| Formula | Space group | System | Method | Remark | Result | experimental value |
|---|---|---|---|---|---|---|
| cubic MnN2O6 | Pa-3, no. 205 | ε_[111] = +1%, uniaxial | DFT-PBEsol | - | length of lattice vector a 7.653 Å; calculated density 2.652 g cm⁻³; ⟨dNN⟩ 1.361 Å; shortest bond length from N to its first coordination sphere 1.259 Å; longest N–X distance (X = first-shell neighbor) 1.260 Å; ⟨ε⊥⟩ -0.315 % | unstrained MnN2O6 (orthorhombic): density = 2.2 g/cm³ (298 K); unstrained MnN2O6 (Pa-3): a = 7.527 Å (diffraction) |
| orthorhombic AgK2Sb | Cmcm, no. 63 | - | PET-OMAD-S (machine-learned potential) | without LO-TO splitting | highest optical phonon frequency at Γ 192 cm-1 | - |
| HfTiO4 | C2/m | +1.6% biaxial strain in the (001) plane | DFT-PBEsol | - | electron effective mass 0.83 m_e | - |
| monoclinic Ge7Si5 | Cm, no. 8 | -2.4% biaxial strain parallel to (001) | PET-OMat-S (machine-learned potential) | - | strain energy per atom 12.08 meV per atom; ⟨σ∥⟩ (tension positive) -3.719 GPa | - |
| trigonal AlGaInP3 | P3m1, no. 156 | -2% biaxial strain parallel to (0001) | DFT-PBE | - | theoretical Eg^dir 1.101 eV | - |
| cadmium telluride | - | - | DFT (LDA) | - | V/N 32.9 Å³/atom | volume = 34.01 Å³/atom (diffraction) |
| monoclinic Ge2MgN4Sn | Cm, no. 8 | pressurized to 10 GPa | PET-MAD-S 1.6 (machine-learned potential) | - | V/N 12.3 Å³/atom | - |
| tetragonal La2MgO4 | I4/mmm, no. 139 | - | DFT-PBEsol | - | electron effective mass 0.54 m_e | - |
| orthorhombic Mo3Nb2W | Cmm2, no. 35 | -3% biaxial strain parallel to (001) | SevenNet-l3i5 (machine-learned potential) | - | V/N 16.3 Å³/atom | - |
| trigonal Ga4STe3 | P3m1, no. 156 | -1% biaxial strain parallel to (0001) | PBE+D3(BJ) | - | theoretical Eg^dir 0.509 eV | - |
| cubic BrCs4I3 | Im-3m, no. 229 | pressurized to 1.5 GPa | DFT-HSE06 | - | theoretical Eg^dir 4.828 eV | - |
| tetragonal BaO4RhSr | I4mm, no. 107 | -1.2% biaxial strain parallel to (001) | DFT-PBEsol | - | length of lattice vector a 3.882 Å; unit-cell parameter c 13.02 Å; calculated density 6.633 g cm⁻³; ⟨dNN⟩ 2.154 Å; shortest bond length from Sr to its first coordination sphere 2.576 Å; longest Sr–X distance (X = first-shell neighbor) 2.750 Å | - |